Simulation summary

LaOs4Sb12 (Im-3), at 2 GPa / r2SCAN meta-GGA / cell length a 9.312 angstrom / density 9.710 g/cm^3 / average distance from each atom to its closest neighbor 2.676 angstrom / shortest Os–neighbor distance in the first coordination shell 2.625 angstrom / maximum first-shell bond length around osmium 2.625 angstrom / change in cell volume -1.746 % [measured: LaOs4Sb12 (filled skutterudite, Im-3) at ambient pressure: a = 9.309 Å (powder X-ray diffraction)]
Ge₂Mn₆SmSn₄ (P6/mmm) / GGA-PBE / cell length a 5.364 angstrom / c 8.751 angstrom
TaNbCN (P3m1), +2.4% biaxial strain in the (0001) plane / GGA-PBE / cell length a 3.345 angstrom / c 5.717 angstrom / density 8.986 g/cm^3 / average distance from each atom to its closest neighbor 2.042 angstrom / shortest C–neighbor distance in the first coordination shell 2.036 angstrom / maximum first-shell bond length around carbon 2.104 angstrom
TiTa5Al2C4 (P3m1), -2.4% uniaxial strain along [11-20] / DFT-LDA / cell length a 3.065 angstrom / c 18.93 angstrom / density 11.54 g/cm^3 / average distance from each atom to its closest neighbor 2.249 angstrom / shortest Ti–neighbor distance in the first coordination shell 2.064 angstrom / maximum first-shell bond length around titanium 2.084 angstrom